With GAM, we obtain for TaSiP (P4/nmm) (remark: without LO-TO splitting) a highest optical phonon frequency at Γ of 576 cm-1.

Calculations on trigonal Al1 As2 B1 (P3m1, no. 156) with r²SCAN0+SOC yield a computed minimum direct energy gap of 1.433 eV.

With RPA@r²SCAN, we obtain for tetragonal In1 Sb1 Se2 (P4/mmm, no. 123) a ΔH_f of -0.26 eV atom⁻¹.

Calculations on θ-Al2O3 (C2/m) with BEEF-vdW yield a hole effective mass (harmonic mean over directions) of 4.465 mₑ.

Calculations on cubic Co3 O12 Sr1 V4 (Im-3, no. 204) (at the lattice parameters of CaCo3V4O12) with PBEsol yield a highest spin magnetic moment among all atomic sites of 1.355 μ_B.

With r2SCAN, we obtain for orthorhombic Be2 Cd3 S5 (Imm2, no. 44) a cell volume per atom of 20.4 Å3/atom.

With r2SCAN, we obtain for double perovskite barium manganese tungstate (remark: not the ground state) a lowest optical-branch frequency at the BZ center (negative for an imaginary mode) of 89.75 cm-1.

With LAK, we obtain for orthorhombic nitrogen (Immm, no. 71) (remark: doubtful) a hole effective mass (harmonic mean over directions) of 5.551 mₑ.

Calculations on In5GaAs3Sb3 (Pmm2) (+1.5% biaxial strain in the (100) plane) with PBEsol yield a reflectance at 589 nm of 41.58 %, an index of refraction at 589 nm of 3.825, an index of refraction at 193 nm of 0.796 and an extinction coefficient at 193 nm of 2.075.

Calculations on IrCo3Ni (Imm2) with PBEsol yield a cell volume per atom of 11.2 Å3/atom.

With r2SCAN, we obtain for hexagonal Hf6 Sb2 V1 (P-62m, no. 189) a cell volume per atom of 21.0 Å3/atom.

With PBEsol, we obtain for Fe8MnNi (P3m1) a ΔH_f of -0.01 eV atom⁻¹.

With r2SCAN, we obtain for hexagonal Al4 Hf5 (P63/mcm, no. 193) a ΔH_f of -0.37 eV atom⁻¹.

Calculations on monoclinic ordered Cu2NiSi0.5Ge0.5O5 (Cm, no. 8) (uniaxially strained by +1.5% along [001]) with PBEsol+DMFT yield a largest lasting magnetic moment of any d shell in the paramagnetic regime of 1.886 μ_B and a largest instantaneous d-shell magnetic moment of 1.916 μ_B.

With PBEsol, we obtain for triclinic ordered WMo2Al0.5Ga0.5 (P1, no. 1) a density of states within about 0.4 eV of the Fermi energy of 0.431 states/eV per atom and an energy relative to the ordered Pmmm structure of -0.971 meV atom⁻¹.

Calculations on orthorhombic Hg3 Pt3 Sc2 Zr1 (Amm2, no. 38) with r2SCAN yield a cell volume per atom of 19.2 Å3/atom.

Calculations on Sc4InAl2N7 (R-3m) (at 3 GPa) with SevenNet-0+D3(BJ) (machine-learned potential) yield a cell volume per atom of 10.4 Å3/atom.

With HSE06, we obtain for tetragonal Hf2 Mo1 Pb1 (P4/mmm, no. 123) (remark: doubtful: it includes the strain energy of another functional's geometry) a ΔH_f of -0.16 eV atom⁻¹.

With EV93, we obtain for Sr2TiPtO6 (Fm-3m) a median energy of optical transitions of 5.089 eV.

With PBEsol, we obtain for monoclinic Sb6 Sc1 Y5 (C2/m, no. 12) (under biaxial strain of +1.5% in the (001) plane) a cell volume per atom of 28.3 Å3/atom.

With AK13, we obtain for triclinic nitrogen dioxide (P-1, no. 2) (pressure: 3 GPa) (remark: doubtful) an electron effective mass of 4.11 mₑ.

Calculations on orthorhombic ordered Mg0.25Hg0.75S0.25Te0.75 (Amm2, no. 38) with HSE06 yield a computed minimum direct energy gap of 0.349 eV.

With PBEsol, we obtain for monoclinic Ag1 Au1 Pd4 Sn4 (Pm, no. 6) (remark: without LO-TO splitting) a highest optical phonon frequency at Γ of 214 cm-1.

With SCC-DFTB+LJ (tight binding), we obtain for C28H14O6 (P21/c) (at 8 GPa) (remark: doubtful) a hole effective mass (harmonic mean over directions) of 4.857 mₑ.

With PBEsol, we obtain for rhombohedral Br6 Mo1 V1 (R-3, no. 148) a magnetic moment of 0.62 Bohr magnetons per atom.

With MEAM (force field), we obtain for Cr (Im-3m) (-1% biaxial strain in the (001) plane) a cell volume per atom of 11.8 Å3/atom. When unstrained Cr (Im-3m) is measured, the volume is 11.99 Å³/atom (diffraction).

Calculations on monoclinic Be2 Mg1 S3 (Cc, no. 9) with LC-ωPBE yield a computed energy gap of 8.92 eV.

Calculations on rhombohedral In1 Ni3 Sc4 (R-3m, no. 166) with PET-OMat-S (machine-learned potential) yield a bulk modulus B of 94 GPa.

Calculations on monoclinic Hf3 N4 Zr2 (C2/m, no. 12) (under biaxial strain of +1.2% in the (001) plane) with PBEsol yield a cell volume per atom of 13.0 Å3/atom.

With optB86b-vdW, we obtain for orthorhombic ordered GaP0.2As0.6Sb0.2 (Imm2, no. 44) (remark: doubtful: the gap is so narrow that the bands may be inverted) an electron effective mass of 0.02 mₑ.

Calculations on Sb2Ga2SSe5 (Cm) with HSE06+D3 yield a min. Ga–1NN distance of 2.463 Å and a longest Ga–neighbour distance in the first coordination sphere of 2.638 Å.

Calculations on trigonal ordered Hf1.5Zr0.5NTe (P3m1, no. 156) with r2SCAN yield a cell volume per atom of 17.3 Å3/atom.